half-Heusler HfRhAs in F-43m was studied in vdW-DF-C09, where its computed largest Eg near the Fermi energy equals 0.502 eV and its computed energy of the lowest unoccupied state relative to the highest occupied state equals 0.502 eV. A P_S center (site 1 of 2) in Rh2S3 in Pbcn (1 out of 24) was studied in r2SCAN+rVV10, where its computed largest Eg near the Fermi energy equals 0.246 eV and its computed energy of the lowest unoccupied state relative to the highest occupied state equals 0.000 eV. As measured, undoped Rh2S3 (Pbcn) has a band gap of 0.8 eV (300 K, thermal activation). Within DFT-HSE06, a Ge_Sb center (site 1 of 8) in In3Ga4AlSb8 in Pm (1 out of 16) is found to have a computed largest Eg near the Fermi energy of 0.326 eV and a computed energy of the lowest unoccupied state relative to the highest occupied state of 0.000 eV. An In_Zn center (site 2 of 2) in BeZnTe2 in Cm (1 out of 8) was studied in r2SCAN+rVV10, where its computed largest Eg near the Fermi energy equals 1.420 eV and its computed energy of the lowest unoccupied state relative to the highest occupied state equals 0.000 eV.